Formula, Symmetry, System, Functional, Remark, Result, lab value
rhombohedral Ge1 O8 Ti3, R3m, +3.6% biaxial strain parallel to (0001), GFN1-xTB (tight binding), -, E(ε) − E(0) 18.98 meV atom⁻¹; average of the two in-plane principal stresses (tension taken as positive) 3.997 GPa, -
orthorhombic Be1 Cd3 S2 Se2, Cmm2, -, PBEsol+D3(BJ), -, effective mass of electrons 0.14 mₑ, -
orthorhombic O6 Si2 Zr1, C222, under 3 GPa pressure, PET-OMAD-S (machine-learned potential), -, atomic volume 17 A^3/atom, -
monoclinic Ga1 S2 Se1 Ti2, C2, +2.4% [010] uniaxial strain, r2SCAN meta-GGA, -, computed band gap E_g 0.0 eV, -
portlandite CaH2O2, -, +3% biaxial strain parallel to (0001), PBE+D3(BJ), without LO-TO splitting, highest optical phonon frequency at Γ 3714 1/cm, "unstrained CaH2O2 (portlandite, P-3m1): highest zone-centre phonon = 3640 cm⁻¹ (powder, FTIR transmittance in KBr pellet)"
trigonal Ag3 In1, P-3m1, -, PET-OMat-S (machine-learned potential), -, lowest zone-centre optic mode frequency (negative when imaginary) 41.62 1/cm, -
orthorhombic Ge1 O8 Si1 Zr2, Cmm2, -, GGA-PBEsol, -, ρ_calc 5.374 g/cc; mean distance to the closest neighbouring atom 1.874 Å; lattice parameter a 6.435 Å; lattice parameter b 6.483 Å; cell parameter along the c axis 6.091 Å; mean distance d_avg of the 6 nearest atoms from the Zr site 2.080 Å, -
rhombohedral Mg4 O7 Zn3, R-3m, +0.75% [0001] uniaxial strain, MACE-MPA-0 (machine-learned potential), -, E(ε) − E(0) 0.462 meV atom⁻¹; uniaxial tensile stress (negative in compression) 2.008 GPa, -
S3 Se1 W2, -, "two-dimensional crystal, uniaxial Δa/a_0 = +3% at fixed transverse dimensions, with a the shortest lattice vector", PET-OMat-S (machine-learned potential), -, "E(ε) − E(0) 10.18 meV atom⁻¹; σ_2D (uniaxial, tensile positive) 3.518 N/m", -
Mo6PbS8, R-3, -3% biaxial strain in the (0001) plane, GFN1-xTB (tight binding), -, density of states N(E) averaged over approximately E_F ± 0.4 eV 0.593 states/eV per atom; E(ε) − E(0) 16.68 meV atom⁻¹; average of the two in-plane principal stresses (tension taken as positive) -4.676 GPa, -
monoclinic Co1 Ge1 Ni1 Si1, Pm, -, r2SCAN meta-GGA, doubtful: it includes the strain energy of another functional's geometry, E_f -0.3 eV atom⁻¹, -
MnCoFe2, C2/m, -, DFT-LDA, -, density of states N(E) averaged over approximately E_F ± 0.2 eV 1.685 states/eV per atom; mean Fermi velocity ⟨v_F⟩ 2.746 10⁵ m/s; maximum site-projected spin moment 0.000 μB, -
orthorhombic Ca1 Mg1 O2, Pmn21, -, MACE-MPA-0 (machine-learned potential), -, atomic volume 14 A^3/atom, -
Hf2 Se6 V1, -, two-dimensional crystal, GGA-PBE, -, lattice parameter a 3.645 Å; lattice parameter b 18.95 Å; mean distance to the closest neighbouring atom 2.604 Å; height difference Δz between the highest and lowest atoms 3.226 Å; shortest V–neighbor distance in the first coordination shell 2.559 Å; maximum distance from V to its first-shell neighbors 2.567 Å, -
Al4As3Sb, R3m, at 8 GPa, r2SCAN meta-GGA, -, computed band gap E_g 0.6 eV, -
Mo1 S4 W1, -, two-dimensional crystal, HSE06@PBE, -, computed band gap E_g 2.3 eV, -
rhombohedral Al1 In1 Sb2, R3m, -, GGA-PBEsol, -, ρ_calc 5.020 g/cc; mean distance to the closest neighbouring atom 2.706 Å, -
YInN2, R-3m, -, GGA-PBEsol, -, static dielectric constant κ 36, -
monoclinic Cd2 Mn1 Te4 Zn1, Cm, +3% [100] uniaxial strain, GGA-PBEsol, -, magnetic moment 0.6 μ_B/atom, -
hexagonal Ca1 O18 W6, P6/mmm, -, PET-MAD-S 1.6 (machine-learned potential), without LO-TO splitting, highest optical phonon frequency at Γ 941 1/cm, -
monoclinic S5 Se3 W4, Pm, "Pm ordered phase, 45% dissimilar pairs", PET-OMat-S (machine-learned potential), doubtful: it includes the strain energy of another functional's geometry, E_f -0.7 eV atom⁻¹, -
27R-SiC, R3m, -0.8% uniaxial strain along [1-100], EDIP (force field), -, E(ε) − E(0) 0.805 meV atom⁻¹; uniaxial tensile stress (negative in compression) -3.103 GPa, -
rhombohedral carbon (C), R-3m, +2.4% biaxial strain parallel to (0001), rev-vdW-DF2, -, lattice parameter a 2.525 Å; cell parameter along the c axis 20.67 Å; ρ_calc 2.097 g/cc; mean distance to the closest neighbouring atom 1.458 Å; shortest C–neighbor distance in the first coordination shell 1.458 Å; maximum distance from C to its first-shell neighbors 1.458 Å, unstrained C (fcc): density = 3.515 g/cm³
trigonal Se4 Ti1 Zr1, P-3m1, -, DFT-LDA, -, density of states N(E) averaged over approximately E_F ± 0.2 eV 0.260 states/eV per atom, -
orthorhombic In2 N4 Sc1 Y1, Pmm2, +0.8% [100] uniaxial strain, optB88-vdW, -, hole effective mass (harmonic mean over directions) 0.711 mₑ; E(ε) − E(0) 0.750 meV atom⁻¹; uniaxial tensile stress (negative in compression) 2.253 GPa, -
tetragonal Cl4 Cs5 I1, P4/mmm, -, PBE0@PBE, -, computed band gap E_g 5.8 eV, -
Ga2Al2Sb3As, C2, -, rSCAN, doubtful: it includes the strain energy of another functional's geometry, relative energy E_rel (reference: Fmm2 ordering) -0.635 meV atom⁻¹, -
orthorhombic Hf1 O6 Pb2 Zr1, Pmm2, -, r2SCAN meta-GGA, -, atomic volume 14 A^3/atom, -
trigonal Bi2 Mg2 Te5, P-3m1, -, rVV10, -, E_f -0.4 eV atom⁻¹, -
tetragonal Cl12 Cs4 Li1 Na1 Sb2, I4/mmm, -2% [001] uniaxial strain, GGA-PBEsol, -, atomic volume 30 A^3/atom, -
monoclinic Al1 As4 Ga2 In1, Pm, -, PET-OMAD-S (machine-learned potential), -, E_f -0.3 eV atom⁻¹, -
trigonal Au2 In3 Pd1, P3m1, -, PW91, doubtful, density of states N(E) averaged over approximately E_F ± 0.2 eV 0.315 states/eV per atom, -